PBEsol gives ScGaN2 (scandium gallium nitride) (space group No. 1) a cell volume per atom of 12.8 Å³ per atom.
HSE06 predicts that GaAlO3 (gallium aluminum oxide) (space group No. 31) has a cell volume per atom of 14.3 Å³ per atom.
r²SCAN gives wurtzite BeO (space group No. 186) (+0.75% biaxial strain in the (11-20) plane) a cell volume per atom of 7.0 Å³ per atom. Measurements on unstrained BeO (P63mc) find a volume of 6.90 Å³/atom (diffraction).
HISS predicts that TiWSiC3 (space group No. 156) has a cell volume per atom of 11.9 Å³ per atom.